{"formula": "Hf3 O8 Sn1", "sg": "Immm", "xc": "r²SCAN", "E_f [eV/atom]": -3.3}
{"formula": "yttrium tantalate", "sg": "P2₁", "xc": "PBEsol", "E_f [eV/atom]": -3.3, "measured": "YTaO4 (M' monoclinic, P2/c): formation enthalpy = -2067 kJ/mol (powder, 298 K, oxide melt solution calorimetry with literature oxide enthalpies)"}
{"formula": "ordered In₀.₈Al₀.₂P₀.₈Sb₀.₂", "sg": "I4̄", "xc": "PBEsol", "E_f [eV/atom]": -0.2}
{"formula": "Ge1 O6 Sc2 Zn1", "sg": "R3", "xc": "r²SCAN", "E_f [eV/atom]": -2.8}
{"formula": "BAlSb2", "sg": "R3m", "xc": "r²SCAN", "E_f [eV/atom]": 0.2}
{"formula": "Nb1 Te4 W1", "sg": "Cm", "case": "two-dimensional crystal, 1L", "xc": "LDA", "E_f [eV/atom]": -0.1}
{"formula": "Br2 Cd1 I2 Sn1", "sg": "C2/m", "xc": "rev-vdW-DF2", "E_f [eV/atom]": -0.9}
{"formula": "ordered In₀.₂₅Ga₀.₇₅Te₀.₅Se₀.₂₅S₀.₂₅", "sg": "Cm", "xc": "r2SCAN+D3(BJ)", "E_f [eV/atom]": -0.5}
{"formula": "Ta2O5", "sg": "Pmmn", "xc": "PBE", "E_f [eV/atom]": -2.8, "measured": "Ta2O5 (phase not stated): formation enthalpy = -3.029 eV/atom (298 K)"}
{"formula": "ordered PbS₀.₅Se₀.₅", "sg": "P4mm", "xc": "PBE", "E_f [eV/atom]": -0.6}
{"formula": "Zn3CdTe4", "sg": "P-43m", "xc": "r²SCAN", "E_f [eV/atom]": -0.6}
{"formula": "C3 Ge2 Si5", "sg": "R3m", "xc": "PBEsol", "E_f [eV/atom]": 0.2}
{"formula": "ordered InAs₀.₆Sb₀.₄", "sg": "Cm", "xc": "SevenNet-l3i5 (machine-learned potential)", "E_f [eV/atom]": -0.2}
{"formula": "ordered Si₀.₅Ge₀.₂₅Sn₀.₂₅", "sg": "P3m1", "xc": "rSCAN", "remark": "doubtful: it includes the strain energy of another functional's geometry", "E_f [eV/atom]": 0.1}
{"formula": "ordered Mg₀.₅Zn₀.₅SnO₃", "sg": "R3", "xc": "PBEsol", "E_f [eV/atom]": -1.9}
{"formula": "NbBiCl", "sg": "P3m1", "xc": "rev-vdW-DF2", "E_f [eV/atom]": -0.5}
{"formula": "marcasite-type ruthenium ditelluride", "sg": "Pnnm", "xc": "PBEsol", "E_f [eV/atom]": -0.4, "measured": "RuTe2 (pyrite type, Pa-3): formation enthalpy = -179 kJ/mol (298 K)"}
{"formula": "Ba2 Hf1 O8 Si2", "sg": "P4bm", "xc": "SevenNet-0 (machine-learned potential)", "E_f [eV/atom]": -3.1}
{"formula": "BiSbSe2Te", "sg": "R3m", "xc": "PBE+D3", "remark": "doubtful: it includes the strain energy of another functional's geometry", "E_f [eV/atom]": -0.2}
{"formula": "Al2GaP2As", "sg": "P3m1", "xc": "SCAN", "remark": "doubtful: it includes the strain energy of another functional's geometry", "E_f [eV/atom]": -0.6}
{"formula": "ordered Hf₀.₇₅Zr₀.₂₅C", "sg": "Pm3̄m", "xc": "SevenNet-0 (machine-learned potential)", "E_f [eV/atom]": -1.0}
{"formula": "ordered Mg₀.₅Cd₀.₅In₀.₅Ga₁.₅O₄", "sg": "R3m", "xc": "PBEsol", "E_f [eV/atom]": -1.9}
{"formula": "thortveitite-type scandium pyrogermanate", "xc": "SevenNet-l3i5 (machine-learned potential)", "E_f [eV/atom]": -2.5}
{"formula": "MnP-type PdSi", "sg": "Pnma", "xc": "WC", "remark": "doubtful: it includes the strain energy of another functional's geometry", "E_f [eV/atom]": -0.6, "measured": "formation enthalpy = -57.8 kJ/mol"}
{"formula": "orthorhombic palladium disulfide", "xc": "PET-OMat-S (machine-learned potential)", "remark": "doubtful: it includes the strain energy of another functional's geometry", "E_f [eV/atom]": -0.3, "measured": "formation enthalpy = -81 kJ/mol (298 K, thermochemical tables)"}
{"formula": "Ge1 Ni1 Pt1 Si1", "sg": "Pmc2₁", "xc": "PBE", "remark": "doubtful: it includes the strain energy of another functional's geometry", "E_f [eV/atom]": -0.4}
{"formula": "ordered Ge₀.₅Si₀.₅O₂", "sg": "P2₁/c", "xc": "PBE", "E_f [eV/atom]": -2.0}
{"formula": "L12 CuNi₃", "xc": "r²SCAN", "remark": "doubtful: it includes the strain energy of another functional's geometry", "E_f [eV/atom]": 0.1}
{"formula": "Bi2 Ga1 Sb1 Te6", "sg": "Cm", "case": "two-dimensional crystal, 1L", "xc": "rev-vdW-DF2", "E_f [eV/atom]": -0.1}
{"formula": "Se4 Sn1 Zr1", "sg": "P2/m", "xc": "PET-OMat-S (machine-learned potential)", "remark": "doubtful: it includes the strain energy of another functional's geometry", "E_f [eV/atom]": -0.8}
{"formula": "Pd2SiGe", "sg": "Pmc21", "xc": "r²SCAN", "E_f [eV/atom]": -0.5}
{"formula": "ScTaO4", "sg": "Cmc21", "xc": "revPBE", "E_f [eV/atom]": -3.1}